DFT results

vdW-DF2 predicts that rutile manganous fluoride [P4$_2$/mnm, no. 136] has a lattice constant a of 4.971 Å and a lattice constant c of 3.368 Å. Measurements on it find a = 4.874 Å (tetragonal rutile type, quoted from earlier diffraction work).

PBE+D3 gives monoclinic GeIn$_2$Li$_2$S$_6$ [Cc, no. 9] a lattice constant a of 12.150 Å, a lattice constant b of 7.006 Å, a lattice constant c of 12.137 Å and a cell angle β of 110.63 degrees. In the lab, it shows a = 12.165, b = 7.084, c = 12.131 Å (single crystal, 296 K, single-crystal diffraction, on the paper's own axes).